DFT results

Cu1 K1 Se1 in P-6m2, #187 by PBEsol => formation energy -0.66 eV/atom
ordered In0.5Ga0.5N in P-4m2, #115, -2% biaxial strain in the (100) plane by SCAN0 => theoretical VBM–CBM gap 2.27 eV [experiment: In0.5Ga0.5N (alloy, wurtzite, P63mc): band gap = 1.75 eV (film, 295 K, optical absorption)]
Au4 Ca1 Sr1 Y2 Zn4 in C2/m, #12 by r2SCAN => V/N 22.2 Å3/atom
Zr3TiO8 in P-43m, +1.6% biaxial strain in the (001) plane by AM05 => theoretical direct gap Eg,dir 3.358 eV